Simulation summary

cubic Nb-W compound NbW (Fd3̄m, No. 227), -1% uniaxial strain along [001] / rSCAN / mean density of states in a window of roughly ±0.2 eV centred on EF 0.630 states/eV per atom / avg. Fermi velocity vF 7.447 10⁵ m/s / strain energy per atom 1.632 meV per atom / axial stress under uniaxial loading (tensile positive) -2.913 GPa
cubic Lu-Cu compound LuCu₂ (Fd3̄m, No. 227) / PBEsol (remark: without LO-TO splitting) / highest phonon wavenumber at q = 0 (without LO–TO splitting) 248 cm-1
Ba2Ga3Si (P6/mmm), -3% biaxial strain in the (11-20) plane, other dimensions held / optPBE-vdW / theoretical bandgap energy 0.00 eV
tetragonal SrCu₂O₂ (strontium copper oxide) (I4₁/amd, No. 141), -2% uniaxial strain along [001] / rigid-ion Morse (force field) (remark: doubtful: it relaxed to a cell whose proportions differ from the given one's by over 8%) / atomic volume 13.6 Å³ per atom
BeHg4S3Te2 (R3m) / PBEsol / formation energy from the elements -0.14 eV/atom
tetragonal As4 Be1 Ge2 Zn1 (I4̄, No. 82) / r²SCAN / CBM effective mass 0.21 m₀
monoclinic Sr₅CaGa₄As₈ (strontium calcium gallium arsenide) (C2, No. 5) / r²SCAN / CBM effective mass 0.34 m₀
B19 VPt, +3% uniaxial strain along [001] / MEAM (force field) / atomic volume 14.2 Å³ per atom [lab value: unstrained VPt (P4/mmm): volume 14.08 Å³/atom (diffraction)]